FrRbAg2Te2 (P-3m1), +2.25% shear strain between [11-20] and [1-100] by PBEsol (remark: without LO-TO splitting) -> highest zone-center phonon frequency 141 cm⁻¹
Hg3Zn2Te5 (I-4m2), +2.4% uniaxial strain along [001] by PET-OMAD-S+D3(BJ) (machine-learned potential) (remark: without LO-TO splitting) -> highest zone-center phonon frequency 193 cm⁻¹
Mg2SbN (R-3m) by PET-OMat-S (machine-learned potential) (remark: without LO-TO splitting) -> highest zone-center phonon frequency 517 cm⁻¹
Bi3AsSe6 (R3m), -1% biaxial strain in the (0001) plane by SevenNet-0+D3(BJ) (machine-learned potential) (remark: without LO-TO splitting) -> highest zone-center phonon frequency 189 cm⁻¹
L12 trinickel aluminide by LDA (remark: without LO-TO splitting) -> highest zone-center phonon frequency 354 cm⁻¹
mercury cadmium zinc telluride (HgCd2ZnTe4) (I-4) by PET-MAD-S 1.6 (machine-learned potential) (remark: without LO-TO splitting) -> highest zone-center phonon frequency 170 cm⁻¹
Pd9Al2Cd (P-3m1) by PBEsol (remark: without LO-TO splitting) -> highest zone-center phonon frequency 239 cm⁻¹
SnGeSi4 (P3m1) by PET-OMAD-S (machine-learned potential) (remark: without LO-TO splitting) -> highest zone-center phonon frequency 458 cm⁻¹
Ca2Au2AsSb (P3m1) by r²SCAN (remark: without LO-TO splitting) -> highest zone-center phonon frequency 201 cm⁻¹
germanium monosulfide (P3m1), -1% biaxial strain in the (0001) plane by rev-vdW-DF2 (remark: without LO-TO splitting) -> highest zone-center phonon frequency 350 cm⁻¹
lead magnesium tin sulfide (Pb2MgSn2S5) (R-3m) by PBEsol (remark: without LO-TO splitting) -> highest zone-center phonon frequency 271 cm⁻¹
Nb-Mo-Ru compound Nb3MoRu2 (P4/mmm) by HSE06 (remark: without LO-TO splitting) -> highest zone-center phonon frequency 266 cm⁻¹
Cu-Zn-In compound CuZnIn (F-43m), on the lattice of PtZnIn by PET-OMAD-S (machine-learned potential) (remark: without LO-TO splitting) -> highest zone-center phonon frequency 149 cm⁻¹
Ni-In compound Ni3In (P6_3/mmc), -0.8% uniaxial strain along [1-100] by PBEsol (remark: without LO-TO splitting) -> highest zone-center phonon frequency 272 cm⁻¹
cesium gold magnesium telluride (CsAuMgTe2) (Cmme), -3% biaxial strain in the (010) plane by r²SCAN (remark: without LO-TO splitting) -> highest zone-center phonon frequency 295 cm⁻¹
lead tin telluride (PbSnTe2) (R3m), +2.4% uniaxial strain along [1-100] by CHGNet 0.3.0 (machine-learned potential) (remark: without LO-TO splitting) -> highest zone-center phonon frequency 97 cm⁻¹ [experimental value: unstrained Pb0.5Sn0.5Te (alloy, cubic rocksalt, Fm-3m): highest zone-centre phonon = 41.13 cm⁻¹ (300 K, inelastic neutron scattering)]
NbRhCu4 (F-43m), at 9 GPa by HSE12 (remark: without LO-TO splitting) -> highest zone-center phonon frequency 410 cm⁻¹
actinium gallium fluoride (AcGaF6) (R-3m), at 4 GPa by HSE06 (remark: without LO-TO splitting) -> highest zone-center phonon frequency 604 cm⁻¹
Ti-Pd compound TiPd7 (I4/mmm), -1.2% biaxial strain in the (100) plane by PET-OMAD-S (machine-learned potential) (remark: without LO-TO splitting) -> highest zone-center phonon frequency 242 cm⁻¹
Hf2CS (R-3m) by PET-MAD-S 1.6 (machine-learned potential) (remark: without LO-TO splitting) -> highest zone-center phonon frequency 596 cm⁻¹
Ti-Nb-Ru compound TiNbRu2 (P4/mmm), +1.2% shear strain between [100] and [001] by HSE06 (remark: without LO-TO splitting) -> highest zone-center phonon frequency 267 cm⁻¹
Ca8SnGeP2 (I4/mmm), at 3 GPa by LDA (remark: without LO-TO splitting) -> highest zone-center phonon frequency 253 cm⁻¹
Zr-Sn compound Zr2Sn (I4/mcm) by PBEsol (remark: without LO-TO splitting) -> highest zone-center phonon frequency 259 cm⁻¹
AgPbSeF (P4/nmm), -1% biaxial strain in the (001) plane by r²SCAN (remark: without LO-TO splitting) -> highest zone-center phonon frequency 258 cm⁻¹